Ag3CuO2 (11-20) surface (R-3m, rhombohedral), outermost layer a half-occupied layer of Ag, subsurface AgCuO2, from the bulk band edges by HSE06 => ionization potential (IP) 4.8 eV
ilmenite-type CuVO3 (R-3, rhombohedral) by r²SCAN => formation energy per atom -1.9 eV/atom
KNa2YSi6O15 (Imma, orthorhombic), oxygen-site nitrogen, site 8h at 0 0.12 0.41 by r2SCAN with HSE06 band edges (remark: further charges may be stable) => number of unpaired spins in charge state 0 1, number of unpaired spins in charge state -1 0.00
VFe2B4 (001) surface (Immm, orthorhombic), outermost layer Fe, subsurface B by r²SCAN => surface energy 2.4 J/m²
BaMn2Bi2 (I4/mmm), (101) surface, ending in Bi over Mn, from the bulk band edges by HSE06 => ionization potential (IP) 4.5 eV
Sc4PdAg3 (P4/mmm, tetragonal), neutral palladium vacancy, Pd-rich by r²SCAN => defect formation energy 2.4 eV
Sr2Bi2O2Se3 (C2/m), Sr vacancy, in the growth that favours it most by r2SCAN with HSE06 band edges (remark: further charges may be stable) => formation energy (EF = Eg/2) 0.88 eV
CuMgZnF6 (100) surface (P42nm, tetragonal), outermost layer 3 F, subsurface CuMgZn, from the bulk band edges by HSE06 => ionization potential (IP) 9.3 eV
DyCu4Au (111) surface (F-43m, cubic), outermost layer Dy, subsurface Cu by r²SCAN => work function Φ 3.1 eV
BiCuOSe (100) surface (P4/nmm, tetragonal), outermost layer BiCuOSe, subsurface BiCuOSe, from the bulk band edges by r²SCAN => ionization potential (IP) 4.2 eV
KPt2S3 (0001) surface (R-3m, rhombohedral), outermost layer K, subsurface 3 S, from the bulk band edges by r²SCAN => ionization potential (IP) 3.3 eV
Ca2IrGa (R3m, rhombohedral) by r2SCAN+rVV10 => formation energy per atom -0.5 eV/atom
RuPdAl2 (100) surface (P4/mmm, tetragonal), outermost layer 2 Al, subsurface RuPd and, on the other side, outermost layer RuPd, subsurface 2 Al by r²SCAN => average surface formation energy 2.76 J/m², isotropic part of the mean tensile surface stress 1.7 N/m
ZnSe1−xOx (x = 0.071) (P63mc, hexagonal), disordered solid solution by HSE06 => computed band gap 2.0 eV
Sr2MgMoO6 (I4/m, tetragonal), strontium-site lithium, in the growth that favours it most by r2SCAN with HSE06 band edges => defect formation energy ΔHD,q (q = -1, EF = EV) 3.46 eV
3R-MoS2 (R3m), (0001) surface, ending in S over Mo, from the bulk band edges by HSE06 => ionization potential (IP) 5.6 eV; vs lab value: MoS2 (2H monolayer, P63/mmc): ionisation energy = 6.02 eV (monolayer, UPS)